Simulation summary

gallium aluminum antimonide (Ga2AlSb3) (P3m1, No. 156) by DFT (PBE) => volume 30 Å³/atom
rock-salt VC (Fm-3m, No. 225) by AM05 => volume 9 Å³/atom; vs measured: volume 9.14 Å³/atom (diffraction)
tetragonal HfO2, +1.2% uniaxial strain along [001] by DFT (PBEsol) => volume 11 Å³/atom; vs measured: unstrained HfO2 (P21/c): volume 11.53 Å³/atom (diffraction)
Cu3Au-type TiPt3 by EAM (force field) => volume 15 Å³/atom; vs measured: volume 14.80 Å³/atom (diffraction)